DFT results

Q: What does DFT-r2SCAN give for V5S8 (C2/m, #12)?
A: The N(E) within ~0.4 eV of EF is 0.428 states/eV per atom, the degree of spin polarisation around EF is 69.69 % and the largest atomic spin magnetic moment is 1.929 μB.
Measurements on it find an ordered moment of 1.5 μB (for V, neutron diffraction).

Q: What does r2SCAN+SOC give for neutral boron at an interstitial site (B_{i}) in CaTl3 (Pm-3m, #221) (32-atom supercell)?
A: The N(E) within ~0.4 eV of EF is 0.481 states/eV per atom.

Task: estimate the DFT (LDA) result for a bismuth substitutional on tin (BiSn) in Pd2Sn (Pnma, #62) (1/8 substitution).
Answer: N(E) within ~0.4 eV of EF 0.392 states/eV per atom

Task: estimate the DFT-r2SCAN result for Hg substituting for Ga (5-fold site) in Sr2AgZn4Ga3 (C222) (1 in 9).
Answer: N(E) within ~0.4 eV of EF 0.384 states/eV per atom

Task: estimate the DFT-HSE06 result for a neutral zinc vacancy (VZn) (site 2 of 4) in YSc3Zn8 (P3m1, #156) (36-atom supercell).
Answer: N(E) within ~0.4 eV of EF 0.564 states/eV per atom

Q: What does DFT-HSE06 give for a neutral nickel vacancy (Vac_{Ni}) in VNi2Zn (P4/mmm, #123) (32-atom supercell)?
A: The N(E) within ~0.4 eV of EF is 0.461 states/eV per atom.

Q: What does DFT-r2SCAN give for a neutral copper vacancy (VCu) (4-fold site) in Ca2LaCu4Si4 (Immm, #71) (33-atom supercell)?
A: The N(E) within ~0.4 eV of EF is 0.428 states/eV per atom.

Q: What does DFT-HSE06 give for a ruthenium substitutional on tantalum (RuTa) in LiBa3Ta2O9 (P-3m1, #164) (1/6 substitution)?
A: The N(E) within ~0.4 eV of EF is 0.057 states/eV per atom.